Calculated properties

In the lab, bulk CaTaNO2 (alloy, Pnma) shows a band gap of 2.44 eV. When the (100) CaTaNO₂ surface [I4/mcm] (8.1 Å film) is calculated with r²SCAN+D3(BJ), the calculated Eg is 2.0 eV.

We ran AM05 on Ag8Al [I4/mmm] and found that its N(E) within ~0.4 eV of EF is 0.284 states/eV per atom.

We ran LDA on the (11-20) surface of MgTlO6I [P312] (10.4 Å film) and found that its electron affinity χ is 7.3 eV.

We ran GGA-PBEsol on FeAl₃ [P4₂/mnm] and found that its threshold energy for strong absorption (10 per micrometer) is 0.889 eV, its power reflection coefficient at 589 nm is 49.75 %, its n(589 nm) is 4.843, its extinction coefficient κ (λ = 589 nm) is 2.101, its n(193 nm) is 0.918 and its extinction coefficient κ (λ = 193 nm) is 2.675.

When Ta replacing Zr (Ta_Zr) in Zr₂IrNi₃Si₄ [P-4m2] (1 in 8) is calculated with vdW-DF-cx, the N(E) within ~0.4 eV of EF is 0.400 states/eV per atom.

When Mn substituting for Ru in La5Ru3Al2 [I213] (1 in 12) is calculated with PBE0, the largest local spin magnetic moment μ_spin is 4.113 Bohr magnetons.

When ordered In₀.₄Al₀.₆Sb [Imm2] is calculated with GGA-PBEsol, the formation energy is -0.1 eV/atom.

When Li₂CaZrAs₄ [P4mm] is calculated with optB88-vdW (remark: doubtful: it includes the strain energy of another functional's geometry), the formation energy is -0.8 eV/atom.

When the (100) surface of Ti2Ta2Zn [Fmmm] (3.5 Å film) is calculated with GGA-PBEsol, the surface energy σ is 2.2 J m-2.

When a neutral O interstitial (Oᵢ) in Cd₃Zn₅S₂Te₆ [Cm] (32-atom cell) is calculated with r²SCAN+D3(BJ), the calculated max. energy gap near EF is 1.115 eV and the calculated energy separation between the highest filled and lowest empty states is 1.115 eV.

We ran r²SCAN on Be replacing Ni (Be_Ni) (14-fold site) in Ti₃Ni₄ [R-3] (1 in 16) and found that its lattice parameter a is 11.18 Å, its cell parameter along the c axis is 4.994 Å, its avg. dopant–NN distance (14 neighbors) is 2.704 Å and its per-atom volume change ΔV/V0 is 0.161 %.

When ScAg₂InO₄ [P-3m1] is calculated with r²SCAN, the formation energy is -1.9 eV/atom.

We ran r²SCAN+D4 on a free-standing 2D crystal of Ag₂CdP₂S₆ [C2/c] (1 layer) (remark: doubtful: it includes the strain energy of another functional's geometry) and found that its formation energy is -0.4 eV/atom.

We ran LDA on the (010) YNbO₄ surface [P2/c] (5.4 Å film) (remark: doubtful: it includes the strain energy of another functional's geometry) and found that its surface energy σ is 1.8 J m-2.

When a (100)-oriented film of RuRh₄Pt₄ (about 8 Å thick (on the ordered crystal's own axes), with Co for the outermost Pt) is calculated with GGA-PBEsol, the work function Φ is 4.5 eV.

When FeRu₂Ni₂Cu [C2] is calculated with rVV10 (remark: not the ground state; doubtful: it includes the strain energy of another functional's geometry), the E_mix (ref. Ru₃Ni₂Cu and Fe₃Ni₂Cu, both C2) is 49.80 meV atom⁻¹.